{"formula": "CuAu-ordered GaAs0.5P0.5", "xc": "HSE", "calculated band-gap energy [eV]": 1.90, "experiment": "GaAs0.5P0.5 (alloy, F-43m): band gap = 2.0 eV (300 K)"}
{"formula": "Cd2OS", "sg": "I-42d, no. 122", "xc": "HSE", "calculated band-gap energy [eV]": 1.32}
{"formula": "Ga2AlN3", "sg": "Imm2, no. 44", "xc": "HSE", "calculated band-gap energy [eV]": 3.75, "experiment": "Ga2AlN3 (alloy, P63mc): band gap = 4.09 eV (film, photoluminescence peak)"}
{"formula": "ramsdellite titanium dioxide", "sg": "Pnma, no. 62", "xc": "HSE", "calculated band-gap energy [eV]": 4.17, "experiment": "TiO2 (phase not stated): band gap = 3.0 eV (298 K)"}
{"formula": "K2PdSe2", "sg": "Immm, no. 71", "xc": "HSE", "calculated band-gap energy [eV]": 1.65}
{"formula": "Ti3Mn2Rh", "sg": "P4/mmm, no. 123", "xc": "r²SCAN", "calculated band-gap energy [eV]": 0.00}
{"formula": "Ca4BiI5", "sg": "C2/m", "xc": "G0W0 with spin-orbit coupling", "calculated band-gap energy [eV]": 2.67}
{"formula": "Cu2BeGeSe4", "sg": "I-4, no. 82", "xc": "DD-r2SCANH with spin-orbit coupling", "calculated band-gap energy [eV]": 1.34}